compound & symmetry & method & theoretical band gap [eV] & expt. \\
\hline
rhombohedral Ba7HfSn6O21 (barium hafnium tin oxide) & R-3, rhombohedral & DD-r2SCANH with spin-orbit coupling & 4.5 & - \\
tetragonal Na2BeTiS4 (sodium beryllium titanium sulfide) & I-4, tetragonal & r2SCAN & 2.5 & - \\
rhombohedral Rb2PbCr2O8 (rubidium lead chromium oxide) & R-3m, rhombohedral & HSE06 & 3.6 & - \\
orthorhombic Cs2ZrSeCl4 & Cmcm, orthorhombic & r2SCAN & 1.7 & - \\
rhombohedral BaSiH6 & R-3m, rhombohedral & HSE06 & 3.0 & - \\
rhombohedral LiH3F4 & R3, rhombohedral & r2SCAN & 8.7 & - \\
orthorhombic Ca(SCN)2 & Immm, orthorhombic & HSE06 & 3.4 & - \\
monoclinic CaAl2Si2O8 & P21, monoclinic & r2SCAN & 5.5 & - \\
cubic Zr3GeO8 & P-43m, cubic & HSE06 & 5.7 & - \\
cubic intermetallic RuPd3Al4 & Im-3m, cubic & r2SCAN & 0.0 & - \\
tetragonal CsGa2SbSe2 & P-4m2, tetragonal & HSE06 & 0.9 & - \\
rhombohedral Sb8Te3 & R-3m, rhombohedral & r2SCAN+rVV10 & 0.0 & - \\
orthorhombic HfTaB4 (hafnium tantalum boride) & Immm, orthorhombic & r2SCAN & 0.0 & - \\
orthorhombic Sc2Te3 (scandium telluride) & Fddd, orthorhombic & HSE06 & 0.6 & - \\
orthorhombic Sc3Ni2As3 (scandium nickel arsenide) & Imm2, orthorhombic & HSE06 & 0.0 & - \\
triclinic Hg2ZnTe2I2 & P1, triclinic & r2SCAN+rVV10 & 1.6 & - \\
monoclinic Li2SnGeS4 & C2, monoclinic & r2SCAN+rVV10 & 2.2 & - \\
tetragonal HCl & P4/nmm, tetragonal & r2SCAN+D4 & 6.0 & - \\
tetragonal Rb2LiGaF6 (rubidium lithium gallium fluoride) & P4/mmm, tetragonal & HSE06 & 7.4 & - \\
Pb2(I2)(CO3)2 & P21/c & HSE06 & 1.5 & - \\
SO2 & Aea2 & HSE06 & 4.1 & - \\
triclinic LiBeAlF6 (lithium beryllium aluminum fluoride) & P1, triclinic & HSE06 & 9.6 & - \\
LiTaOF4 & P4/n & GW (G0W0 from r2SCAN) & 8.1 & - \\
orthorhombic IrGeP & Pmn21, orthorhombic & HSE06 & 0.5 & - \\
K2PtCl6-type Rb2TeCl6 & - & evGW0 & 4.5 & optical gap = 2.38 eV (300 K, diffuse reflectance) \\
triclinic Hg3SnF6 (mercury tin fluoride) & P-1, triclinic & HSE06 & 2.3 & - \\
hexagonal Ba2CaI3Br3 & P-62m, hexagonal & HSE06 & 4.0 & - \\
orthorhombic Ca2Ga2O5 (calcium gallium oxide) & Ima2, orthorhombic & DD-r2SCANH with spin-orbit coupling & 5.4 & - \\
orthorhombic LiI·H2O & Pmm2, orthorhombic & HSE06 & 4.3 & - \\
SnS2 & P-31c & HSE06 & 2.3 & SnS2 (P-3m1): band gap = 2.1 eV (n-type) \\
hexagonal intermetallic Na2HgSn & P63/mmc, hexagonal & HSE06 & 0.0 & - \\
Rb3Ag3As2 & R-3m & HSE06 & 1.9 & - \\